| crystal | space group | system | theory | remark | atomic volume [Å^3/atom] | measured |
|---|---|---|---|---|---|---|
| Ca2O6TiW | C2/m | - | LDA | - | 11.2 | - |
| Mo3Co4Ni5 | P4/mmm | -2.25% uniaxial strain along [110] | PBEsol | - | 11.2 | - |
| MoNiV2 | P4/mmm | at 1.5 GPa | r2SCAN | - | 13.0 | - |
| Mo15Se19Sn2 | R-3c | -2% biaxial strain in the (0001) plane | CAM-B3LYP | - | 22.7 | - |
| BiPdRh | P4/nmm | - | HSE06 | - | 18.6 | - |
| Mg2Ni2Si3 | C2/m | at 2 GPa | GAM | - | 13.1 | - |
| Sr2TaNbN2O4 | P4cc | at 7.5 GPa | r2SCAN | - | 12.7 | - |
| F5OV2 | C2 | -1.2% biaxial strain in the (001) plane | r2SCAN | - | 12.2 | - |
| HfNi4Si4V | Cmmm | - | r2SCAN | doubtful: a missing or small moment may come from starting with too little spin, or none | 12.8 | - |
| O7P4Se | P-1 | at 4 GPa | PET-OMAD-S+D3(BJ) (machine-learned potential) | - | 12.6 | - |
| VW2 | I4/mmm | - | r2SCAN | - | 15.0 | - |
| Cs3SO4H | P-43m | - | SevenNet-l3i5 (machine-learned potential) | - | 24.4 | - |
| Pb3SnCd2S6 | P-3m1 | - | r2SCAN | - | 24.1 | - |
| B3Ga2N3P2 | I-4m2 | at 3 GPa | SevenNet-l3i5 (machine-learned potential) | - | 9.7 | - |
| BaCaCu8P4 | C2/m | - | PBEsol | - | 15.8 | - |
| Ca6O2SiSn | P4/mmm | +1.2% biaxial strain in the (110) plane | SOGGA11 | - | 23.8 | - |
| Co2Ir3 | I4/mmm | - | PBEsol | - | 12.6 | - |
| HgTe | P63/mmc | - | optB86b-vdW | - | 35.0 | HgTe (F-43m): volume = 33.85 Å³/atom (diffraction) |
| Pb5H10N2Te2 | C2/c | at 6 GPa | rVV10 | - | 15.3 | - |
| As5Ga6P | C2 | +3% uniaxial strain along [100] | r2SCAN | - | 22.6 | - |
| wurtzite CdTe | - | - | Stillinger-Weber (force field) | - | 34.0 | CdTe (F-43m): volume = 34.01 Å³/atom (diffraction) |
| OSbSe | I4/mmm | - | PBEsol | - | 18.8 | - |
| Li3NbS2Se2 | Cmm2 | +0.8% biaxial strain in the (100) plane | PBEsol | - | 28.7 | - |
| CsMnO4Rb2 | I-42m | - | r2SCAN | - | 21.5 | - |